{"compound": "wurtzite MgS", "space_group": "P63mc", "system": "temperature: 300", "method": "r2SCAN+rVV10", "lattice thermal conductivity along [001] at 300 K obtained by solving the BTE with r2SCAN force constants [W/m-K]": 40.40}
{"compound": "LaCoTeO6", "space_group": "P6322", "system": "temperature: 300", "method": "r²SCAN", "lattice thermal conductivity along [001] at 300 K obtained by solving the BTE with r2SCAN force constants [W/m-K]": 10.40}
{"compound": "tetragonal CsAsO₃", "space_group": "P4̄2₁c, No. 114", "system": "temperature: 300", "method": "r²SCAN", "lattice thermal conductivity along [001] at 300 K obtained by solving the BTE with r2SCAN force constants [W/m-K]": 0.42}
{"compound": "MgZn2O3", "space_group": "P3m1", "system": "temperature: 300", "method": "r²SCAN", "lattice thermal conductivity along [001] at 300 K obtained by solving the BTE with r2SCAN force constants [W/m-K]": 29.40}
{"compound": "rhombohedral ZnBPO", "space_group": "R3m, No. 160", "system": "temperature: 300, grain: 2", "method": "r²SCAN", "lattice thermal conductivity along [001] at 300 K obtained by solving the BTE with r2SCAN force constants [W/m-K]": 26.69}
{"compound": "HgGaAlSiAs4", "space_group": "I-4", "system": "temperature: 300, grain: 50", "method": "r2SCAN+rVV10", "lattice thermal conductivity along [001] at 300 K obtained by solving the BTE with r2SCAN force constants [W/m-K]": 6.53, "fraction of lattice thermal conductivity κL retained in 50 nm grains at 300 K in r2SCAN with van der Waals interactions [%]": 38}
{"compound": "orthorhombic CdSbAs", "space_group": "Pna2₁, No. 33", "system": "temperature: 300", "method": "r²SCAN", "lattice thermal conductivity along [001] at 300 K obtained by solving the BTE with r2SCAN force constants [W/m-K]": 3.64}
{"compound": "rhombohedral ZnPt₃O₇", "space_group": "R3̄, No. 148", "system": "temperature: 300", "method": "r²SCAN", "lattice thermal conductivity along [001] at 300 K obtained by solving the BTE with r2SCAN force constants [W/m-K]": 7.77}
{"compound": "rhombohedral Cs₄BeBiSb", "space_group": "R3m, No. 160", "system": "temperature: 300", "method": "r2SCAN+rVV10", "lattice thermal conductivity along [001] at 300 K obtained by solving the BTE with r2SCAN force constants [W/m-K]": 0.47}
{"compound": "tetragonal ZnBeS₂", "space_group": "I4̄2d, No. 122", "system": "temperature: 300", "method": "r2SCAN+rVV10", "lattice thermal conductivity along [001] at 300 K obtained by solving the BTE with r2SCAN force constants [W/m-K]": 22.04}
{"compound": "monoclinic Pt₂SnSiSe₂", "space_group": "P2₁, No. 4", "system": "temperature: 300", "method": "r2SCAN+rVV10", "lattice thermal conductivity along [001] at 300 K obtained by solving the BTE with r2SCAN force constants [W/m-K]": 10.97}
{"compound": "tetragonal YVO₄", "space_group": "I4₁/amd, No. 141", "system": "temperature: 300", "method": "r²SCAN", "lattice thermal conductivity along [001] at 300 K obtained by solving the BTE with r2SCAN force constants [W/m-K]": 11.47, "ratio of lattice thermal conductivity to coefficient of linear thermal expansion at 300 K (r2SCAN) [MW/m]": 2.61, "expt.": "thermal conductivity 9.5 W/(m K) (single crystal, along c, undoped, approximate literature average)"}
{"compound": "Be5Se4S", "space_group": "I-4", "system": "temperature: 300", "method": "r2SCAN+rVV10", "lattice thermal conductivity along [001] at 300 K obtained by solving the BTE with r2SCAN force constants [W/m-K]": 57.80, "κL enhancement of the isotopically pure crystal over natural abundance at 300 K in r2SCAN with van der Waals interactions [%]": 40.7}
{"compound": "orthorhombic CsAlO₂", "space_group": "Cmce, No. 64", "system": "temperature: 300", "method": "r²SCAN", "lattice thermal conductivity along [001] at 300 K obtained by solving the BTE with r2SCAN force constants [W/m-K]": 4.60}
{"compound": "Tl2GeTe3", "space_group": "P21/c", "system": "temperature: 300", "method": "r2SCAN+rVV10", "lattice thermal conductivity along [001] at 300 K obtained by solving the BTE with r2SCAN force constants [W/m-K]": 0.28, "expt.": "Tl2GeTe3 (Tl2SnTe3 type, Pnma): thermal conductivity 0.29 W/(m K) (298 K, lattice part)"}
{"compound": "monoclinic Na₂In₂Bi₂Sb₅As", "space_group": "P2₁/m, No. 11", "system": "temperature: 300", "method": "r²SCAN", "lattice thermal conductivity along [001] at 300 K obtained by solving the BTE with r2SCAN force constants [W/m-K]": 0.40}
{"compound": "trigonal InSbSiO₆", "space_group": "P312, No. 149", "system": "temperature: 300", "method": "r²SCAN", "lattice thermal conductivity along [001] at 300 K obtained by solving the BTE with r2SCAN force constants [W/m-K]": 15.77}
{"compound": "orthorhombic ZrWRe₂N₆", "space_group": "Cmcm, No. 63", "system": "temperature: 300", "method": "r²SCAN", "lattice thermal conductivity along [001] at 300 K obtained by solving the BTE with r2SCAN force constants [W/m-K]": 10.46}
{"compound": "tetragonal Al₂GeSe", "space_group": "P4̄m2, No. 115", "system": "temperature: 300, grain: 20", "method": "r2SCAN+rVV10", "lattice thermal conductivity along [001] at 300 K obtained by solving the BTE with r2SCAN force constants [W/m-K]": 23.09}
{"compound": "MgPo", "space_group": "F-43m", "system": "temperature: 300", "method": "r2SCAN+rVV10", "lattice thermal conductivity along [001] at 300 K obtained by solving the BTE with r2SCAN force constants [W/m-K]": 8.19}
{"compound": "orthorhombic TiGe₃O₈", "space_group": "Cmmm, No. 65", "system": "temperature: 300", "method": "r²SCAN", "lattice thermal conductivity along [001] at 300 K obtained by solving the BTE with r2SCAN force constants [W/m-K]": 29.32}
{"compound": "LaYO2Te", "space_group": "I4mm", "system": "temperature: 300, grain: 20", "method": "r²SCAN", "lattice thermal conductivity along [001] at 300 K obtained by solving the BTE with r2SCAN force constants [W/m-K]": 2.45}
{"compound": "orthorhombic LaScSe₃", "space_group": "Pnma, No. 62", "system": "temperature: 300", "method": "r²SCAN", "lattice thermal conductivity along [001] at 300 K obtained by solving the BTE with r2SCAN force constants [W/m-K]": 1.36}
{"compound": "monoclinic LiAl₂F₇", "space_group": "C2/c, No. 15", "system": "temperature: 300, grain: 20", "method": "r²SCAN", "lattice thermal conductivity along [001] at 300 K obtained by solving the BTE with r2SCAN force constants [W/m-K]": 6.08}
{"compound": "orthorhombic TiGe₇O₁₆", "space_group": "Cmmm, No. 65", "system": "temperature: 300", "method": "r²SCAN", "lattice thermal conductivity along [001] at 300 K obtained by solving the BTE with r2SCAN force constants [W/m-K]": 31.04}
{"compound": "ThPtSn", "space_group": "F-43m", "system": "temperature: 300", "method": "r²SCAN", "lattice thermal conductivity along [001] at 300 K obtained by solving the BTE with r2SCAN force constants [W/m-K]": 4.10}
{"compound": "tetragonal MgIn₂SnP₄", "space_group": "I4̄2m, No. 121", "system": "temperature: 300", "method": "r2SCAN+rVV10", "lattice thermal conductivity along [001] at 300 K obtained by solving the BTE with r2SCAN force constants [W/m-K]": 25.32}
{"compound": "orthorhombic MgGeN2", "space_group": "Pna21", "system": "temperature: 300", "method": "r²SCAN", "lattice thermal conductivity along [001] at 300 K obtained by solving the BTE with r2SCAN force constants [W/m-K]": 67.63}
{"compound": "tetragonal V₂FeNiGe₂", "space_group": "P4̄m2, No. 115", "system": "temperature: 300", "method": "r²SCAN", "lattice thermal conductivity along [001] at 300 K obtained by solving the BTE with r2SCAN force constants [W/m-K]": 21.62, "lattice thermal conductivity enhancement on isotopic purification at 300 K (r2SCAN) [%]": 6.7}
{"compound": "monoclinic HfSnO₄", "space_group": "P2/c, No. 13", "system": "temperature: 300", "method": "r²SCAN", "lattice thermal conductivity along [001] at 300 K obtained by solving the BTE with r2SCAN force constants [W/m-K]": 18.24}
{"compound": "DyYO2S", "space_group": "P3m1", "system": "temperature: 300", "method": "r²SCAN", "lattice thermal conductivity along [001] at 300 K obtained by solving the BTE with r2SCAN force constants [W/m-K]": 10.45}
{"compound": "tetragonal Mg₃Bi₂", "space_group": "I4̄2d, No. 122", "system": "temperature: 300", "method": "r²SCAN", "lattice thermal conductivity along [001] at 300 K obtained by solving the BTE with r2SCAN force constants [W/m-K]": 1.79, "expt.": "Mg3Bi2 (P-3m1): thermal conductivity 2.36 W/(m K) (in the basal plane, 300 K, less the electrons' part, PPMS thermal transport)"}